Computed values

formula  space group  functional  atomic volume [Å3/atom]  experiment
ZrSiS  P4/nmm  PBEsol  16.6  volume 16.95 Å³/atom (diffraction)
rock-salt BaSe  Fm-3m  PBE+SOC  37.1  volume 35.94 Å³/atom (diffraction)